HSE06+D3 gives ZrW7S16 (R3m, no. 160) a max. atomic moment of 0.14 μB and a magnetisation μ0M of 0.00 T.
r2SCAN0 gives Ba15CrHf16O48 (I4mm, no. 107) (remark: the magnetic order is undecided) a max. atomic moment of 3.08 μB and a magnetisation μ0M of 0.04 T.
DFT (r2SCAN) predicts that KWBr6 (Cm, no. 8) (remark: the magnetic order is undecided) has a max. atomic moment of 0.65 μB, a magnetisation μ0M of 0.00 T and an energy by which FM order is favored over the best competing order of -1 meV per magnetic atom.
DFT (r2SCAN) predicts that Ba12V4O19 (C2, no. 5) (remark: the magnetic order is undecided) has a max. atomic moment of 0.84 μB, a magnetisation μ0M of 0.07 T, an absolute value of the spin polarization at EF of 100 % and an energy by which FM order is favored over the best competing order of 4 meV per magnetic atom.
DFT (r2SCAN) gives Zr4FeZn3 (Im-3m, no. 229) a max. atomic moment of 2.24 μB, a magnetisation μ0M of 0.00 T, an absolute value of the spin polarization at EF of 0.00 % and an energy by which FM order is favored over the best competing order of -40 meV per magnetic atom.
r2SCAN+U+rVV10 gives Fe3Sb2O4Br4 (Cmce, no. 64) (remark: the magnetic order is undecided) a max. atomic moment of 3.30 μB, a magnetisation μ0M of 0.00 T and an energy by which FM order is favored over the best competing order of -5 meV per magnetic atom.
In the lab, Fe3Sn2 (R-3m) shows an ordered moment of 2.1 μB (single crystal, for Fe, 5 K, saturation magnetization per Fe) and a net moment of 1.26 μB/atom (roughly, at 5 K, by magnetometry, on a single crystal). DFT-PBEsol predicts that Fe3Sn2 (R-3m, no. 166) has a max. atomic moment of 2.07 μB, a magnetisation μ0M of 0.90 T, an absolute value of the spin polarization at EF of 26 % and an energy by which FM order is favored over the best competing order of 13 meV per magnetic atom.
hybrid DFT (HSE06) predicts that SrCuF4 (I4/mcm) (remark: the magnetic order is undecided) has a max. atomic moment of 0.81 μB, a magnetisation μ0M of 0.00 T and an energy by which FM order is favored over the best competing order of 0.0 meV per magnetic atom.
r2SCAN+rVV10 predicts that ScCrC2 (P63/mmc) has a max. atomic moment of 1.16 μB, a magnetisation μ0M of 0.00 T, an absolute value of the spin polarization at EF of 0.00 % and an energy by which FM order is favored over the best competing order of -65 meV per magnetic atom.
DFT (r2SCAN) gives PuIn7 (Fm-3m, no. 225) (remark: the magnetic order is undecided) a max. atomic moment of 5.32 μB, a magnetisation μ0M of 0.33 T and an absolute value of the spin polarization at EF of 6 %.
DFT (r2SCAN) gives Zr4GaN2 (P63/mmc, no. 194) (remark: the magnetic order is undecided) a max. atomic moment of 0.10 μB, a magnetisation μ0M of 0.06 T, an absolute value of the spin polarization at EF of 0.00 % and an energy by which FM order is favored over the best competing order of 4 meV per magnetic atom.
r2SCAN+U+rVV10 gives wolframite-type manganese molybdate (P2/c, no. 13) a max. atomic moment of 4.09 μB, a magnetisation μ0M of 0.00 T and an energy by which FM order is favored over the best competing order of -7 meV per magnetic atom.